First-principles data

rVV10 gives ordered Zr0.5Ti0.5Se2 [P2/m] a density of states within about 0.4 eV of the Fermi energy of 0.313 states/eV per atom.
r2SCAN+rVV10 gives a neutral V_S center (site 2 of 4) in KCr5S8 [C2/m] (28-site supercell) (remark: not the ground state) a net spin magnetization integrated over the cell of 30 μB and a maximum site-projected spin moment of 2.933 μB.
HSE12s gives a (100)-oriented film of Co3Si (≈8 Å thick, Co → Ni substitution at the outermost Co sites) a density of states within about 0.2 eV of the Fermi energy of 0.229 states/eV per atom, a spin polarisation near the Fermi level of 43.76 % and a maximum site-projected spin moment of 2.128 μB.
AM05 predicts that the (010) facet of Cs4RhO4 [C2/m] (t_film = 13.2 Å) has a VBM depth below vacuum of 2.58 eV.
r2SCAN gives the (100) facet of SnTe3 [P4/nmm] (t_film = 8.8 Å) an electron work function of 4.54 eV.
r2SCAN predicts that a neutral P_Al center (next to 1 P and 3 Sb) in Al5P2AsSb2 [Cm] (30-site supercell) has a theoretical widest band gap in the vicinity of the Fermi level of 0.290 eV and a theoretical E_gap (HOMO-LUMO) of 0.290 eV.
PBEsol predicts that a neutral La_Ru center in LaNiRuGe2 [I-4m2] (25-site supercell) has a density of states within about 0.4 eV of the Fermi energy of 0.565 states/eV per atom.
PBEsol gives Ta2NbW3 [Cmmm] a lowest ω_opt(Γ) (< 0 if imaginary) of 117.7 cm-1.
r2SCAN+D3(BJ)-ATM gives a neutral Te_Cu center (11-fold site) in Cu2Te (dicopper telluride) [C2/m] (24-site supercell) a density of states within about 0.4 eV of the Fermi energy of 0.267 states/eV per atom.
PBEsol gives EuFe2P2 [I4/mmm] a volume of 14.3 A^3/atom.
PBEsol predicts that Sc3PdAg2 [P4/mmm] (remark: without LO-TO splitting) has a highest-frequency Γ mode without LO–TO splitting of 233 cm-1.
GAM predicts that a Cd_Zn center in Ag2ZnF5 [Cc] (1/4 substitution) (remark: doubtful: it includes the strain energy of another functional's geometry) has a substitutional energy of 0.01 eV.
PET-MAD-S 1.6 (machine-learned potential) gives La6ZnGa5 [Immm] a heat of formation of -0.56 eV atom⁻¹.
r2SCAN predicts that a Mo_Ti center in TiIr3 [P63/mmc] (1/6 substitution) has a density of states within about 0.4 eV of the Fermi energy of 0.661 states/eV per atom.
PET-OMat-S (machine-learned potential) predicts that TiSi2 (titanium disilicide) [P21/m] has a modulus of rigidity (Hill average) of 92.32 GPa, a Hill Young's modulus EH of 223.6 GPa, a Poisson's ratio (Hill) of 0.211, a polycrystalline longitudinal sound velocity of 7.936 km s⁻¹, a polycrystalline transverse sound velocity of 4.804 km s⁻¹ and an elastic-constant Debye temperature TD of 649.8 K. In experiments on TiSi2 (Fddd), the shear modulus is 116.9 GPa (single crystal, Hill average of Nakamura's measured elastic constants), the Poisson's ratio is 0.24, the longitudinal speed of sound is 8.629 km/s (single crystal, Hill average of Nakamura's measured single-crystal elastic constants), the transverse speed of sound is 5.34 km/s (at room temperature, from the elastic constants, on a single crystal) and the Debye temperature is 727 K (single crystal, from elastic constants, Hill average of Nakamura's measured single-crystal elastic constants). In experiments on TiSi2 (orthorhombic, Fddd), the Young's modulus is 255.6 GPa.
r2SCAN+rVV10 gives the (10-10) facet of Sc4CoPd2Zn [R-3m] (t_film = 5.3 Å) a surface energy γ of 1.71 J m⁻².